First-principles data

Calculations on Pd2MnPt3Ni2 (space group Cmmm) (on the lattice of Fe2MnPt3Ni2) with DFT (LDA) yield a computed band gap Eg of 0.00 eV.
Calculations on α-alane (AlH3) (+1% uniaxial deformation along [0001]) with HSE06@PBE yield a computed band gap Eg of 3.16 eV. In the lab, unstrained AlH3 (R-3c) shows an optical gap of 3.72 eV (powder, UV-vis diffuse reflectance absorption edge).
With DFT-PBEsol, we obtain for YScInN3 (space group I4mm) (+2% biaxial strain in the (100) plane) a computed band gap Eg of 0.52 eV.
Calculations on CuSn (space group P63/mmc) (on the lattice of AuSn) with DFT (r2SCAN) yield a computed band gap Eg of 0.00 eV.
With DFT-PBEsol, we obtain for intermetallic IrCuAl3 (space group P3m1, no. 156) a computed band gap Eg of 0.00 eV.
Calculations on GaSnS2 (space group R-3m) (at 7.5 GPa) with DFT-PBE yield a computed band gap Eg of 0.00 eV.
Calculations on zinc-blende gallium phosphide (keeping the AlP lattice) with GW (G0W0 from PBE) yield a computed band gap Eg of 2.13 eV. Experiment gives GaP (F-43m) a band gap of 2.25 eV (p-type).
Calculations on lanthanum yttrium silicide (La2Y2Si3) (space group P-6m2, no. 187) (external pressure of 3 GPa) with DFT-PBE yield a computed band gap Eg of 0.00 eV.
Calculations on hafnium platinum sulfide (HfPtS4) (space group P2/m, no. 10) ((100) plane strained biaxially by -1%) with PBE+D3(BJ) yield a computed band gap Eg of 0.64 eV.
Calculations on a 2D form of BiSbSeTe2 with HSE06@PBE yield a computed band gap Eg of 1.13 eV.
With PBEsol+U, we obtain for hafnium zirconium titanium oxide (Hf2ZrTiO8) (space group Amm2, no. 38) a computed band gap Eg of 3.03 eV.
Calculations on Ge3C (space group P3m1, no. 156) ((0001) plane strained biaxially by -1.6%) with DFT-PBE yield a computed band gap Eg of 0.00 eV.
Calculations on CdZnSSe (space group P3m1) (-2.4% biaxial strain in the (0001) plane) with DFT-PBE yield a computed band gap Eg of 1.05 eV. In experiments on Cd0.5Zn0.5S0.5Se0.5 (wurtzite, P63mc), the band gap is 2.43 eV (film, 300 K, optical transmission).
With DFT-PBE, we obtain for indium copper oxide (InCu7O4) (space group P2/m, no. 10) a computed band gap Eg of 0.24 eV.
Calculations on In2AlP2As (space group Imm2, no. 44) with DFT (LDA) yield a computed band gap Eg of 1.03 eV.
With rev-vdW-DF2, we obtain for VWSe4 (space group P-6m2) a computed band gap Eg of 0.00 eV.
With rev-vdW-DF2, we obtain for Sn2Si3C4Ge (space group P3m1, no. 156) ((0001) plane strained biaxially by -1.5%) a computed band gap Eg of 0.00 eV.
Calculations on vanadium monoselenide (space group Cmcm, no. 63) with DFT (LDA) yield a computed band gap Eg of 0.00 eV.
Calculations on a sheet of HfNbSe4 with DFT (r2SCAN) yield a computed band gap Eg of 0.00 eV.
With HSE06@PBE, we obtain for cadmium tin zinc oxide (CdSn2ZnO4) (space group Imm2, no. 44) a computed band gap Eg of 1.30 eV.
With GW (G0W0 from PBE), we obtain for rock-salt SrSe (space group Fm-3m) (+3% biaxial strain in the (001) plane, other dimensions held) a computed band gap Eg of 3.57 eV. In the lab, unstrained SrSe (NaCl type, Fm-3m) shows a band gap of 3.81 eV (single crystal, 2 K, indirect, X conduction band to Gamma valence band).
Calculations on zirconium monosulfide (space group P4/nmm, no. 129) ((100) plane strained biaxially by +2%) with DFT (r2SCAN) yield a computed band gap Eg of 0.00 eV. In experiments on unstrained ZrS (NaCl type, Fm-3m), the band gap is 0 eV (a metal, no gap).
With DFT-PBE, we obtain for zirconium molybdenum ruthenium nitride (ZrMoRu2N2) (space group P4mm, no. 99) (external pressure of 4 GPa) a computed band gap Eg of 0.00 eV.
With optB88-vdW, we obtain for Ti2SSe2Te (space group P3m1) a computed band gap Eg of 0.00 eV.